Simulation summary

LiAl(SO4)2 [P-4] / PBE0 / computed E_g: 8.5 eV
AgF3 [C2/c] / HSE06 / computed E_g: 2.2 eV
Fe4F13 [C2] / r2SCAN+U / highest magnetic moment on any atom: 4.07 μB / spontaneous magnetization: 0.05 T / energy change from FM to the most stable non-FM ordering: -158.9 meV per magnetic atom
Li3AlSiO5 [Pna21] / r2SCAN / volume: 10 Å3/atom [experiment: volume 9.91 Å³/atom (296 K, diffraction)]
LiCa2Ir3 [P63/mmc] / r2SCAN / enthalpy of formation: -0.4 eV per atom
BaLa2O4 [Fd-3m] / r2SCAN / D_calc: 5.51 g cm⁻³ / cohesive energy: 6.45 eV per atom
ZnAl2S4 [I-4] / PBE / computed E_g: 3.0 eV [experiment: ZnAl2S4 (layered hexagonal): band gap 4.36 eV]
LuSbTe [P4/nmm] / r2SCAN+rVV10 / enthalpy of formation: -1.1 eV per atom
ScSeI [Pmmn] / r2SCAN+rVV10 / enthalpy of formation: -1.7 eV per atom
NaSbTeO6 [P312] / r2SCAN / D_calc: 5.06 g cm⁻³ / cohesive energy: 4.01 eV per atom
CuCo2O4H [R-3m] / r2SCAN+rVV10 / enthalpy of formation: -1.2 eV per atom
CrReO4F2 [P1] / r2SCAN+U / modulus of rigidity: 58.7 GPa / E-modulus: 120 GPa